Simulation summary

Calculations on NaLaHf2O6 (#146) with PBEsol yield a cell volume per atom of 13 Å³/atom.
Calculations on NbRuN (P4/nmm) with PBEsol yield a cell volume per atom of 12 Å³/atom.
Calculations on HP1-SiS2 (-1.2% uniaxial strain along [001]) with HSE06+D3 yield a cell volume per atom of 24 Å³/atom. Experimentally, unstrained SiS2 (I-42d) has a volume of 21.34 Å³/atom (diffraction).
With MACE-MPA-0 (machine-learned potential), we obtain for Rb2CsNbO4 (#82) a cell volume per atom of 26 Å³/atom.